{"formula": "tetragonal Fe5PtNi4 intermetallic", "sg": "P4/mmm", "xc": "DFT (PBEsol)", "lattice parameter a [Å]": 2.543, "c-axis lattice parameter [Å]": 17.61, "mass density [g/cc]": 10.34, "average nearest-neighbour interatomic distance [Å]": 2.488, "shortest interatomic distance [Å]": 2.481}
{"formula": "GeBiSbSe4", "case": "Sn substitutional on Sb (Sn_Sb) in a sheet, 1 out of 4", "xc": "DFT (PBEsol)", "lattice parameter a [Å]": 3.978, "height difference Δz between the highest and lowest atoms [Å]": 10.38, "⟨d⟩ from the doped site to its 6 NNs [Å]": 2.911, "relative change in area per atom [%]": -0.559}
{"formula": "cubic aluminum nitride AlN", "sg": "Fm-3m", "xc": "DFT (PBE)", "lattice parameter a [Å]": 4.069, "observed": "a = 4.045 Å (powder)"}
{"formula": "monoclinic AsPS3", "sg": "P2_1/c", "xc": "PBE+D3(BJ)", "lattice parameter a [Å]": 4.140, "length of lattice vector b [Å]": 9.398, "c-axis lattice parameter [Å]": 11.80}
{"formula": "orthorhombic gallium aluminum nitride Ga2AlN3", "sg": "Immm", "case": "C substitutional on N (C_N) (site 2 of 2), 6.67% C substitution", "xc": "r2SCAN meta-GGA", "lattice parameter a [Å]": 2.945, "length of lattice vector b [Å]": 4.195, "c-axis lattice parameter [Å]": 8.859, "⟨d⟩ from the doped site to its 6 NNs [Å]": 2.087, "ΔV/V (per-atom volumes) [%]": 0.941}
{"formula": "rhombohedral In2PSb", "sg": "R3m", "case": "Cd substitutional on In (Cd_In) (next to 1 P and 3 Sb), 1 out of 14", "xc": "DFT (PBEsol)", "lattice parameter a [Å]": 4.342, "c-axis lattice parameter [Å]": 21.80, "⟨d⟩ from the doped site to its 4 NNs [Å]": 2.678, "ΔV/V (per-atom volumes) [%]": -0.685}
{"formula": "monoclinic scandium indium gallium oxide Sc2InGaO6", "sg": "Cm", "case": "F substitutional on O (F_O) (next to 1 Ga), 1 out of 18", "xc": "DFT (PBE)", "lattice parameter a [Å]": 11.79, "length of lattice vector b [Å]": 3.233, "c-axis lattice parameter [Å]": 7.151, "mean separation between the doped site and its nearest neighbour (NN) [Å]": 2.135, "ΔV/V (per-atom volumes) [%]": 3.541}
{"formula": "trigonal PtSSe", "sg": "P3m1", "case": "Bi substitutional on Se (Bi_Se) (site 2 of 5), 6.67% Bi substitution", "xc": "PBE+D3(BJ)", "lattice parameter a [Å]": 3.684, "c-axis lattice parameter [Å]": 23.76, "⟨d⟩ from the doped site to its 3 NNs [Å]": 2.721, "ΔV/V (per-atom volumes) [%]": 1.062}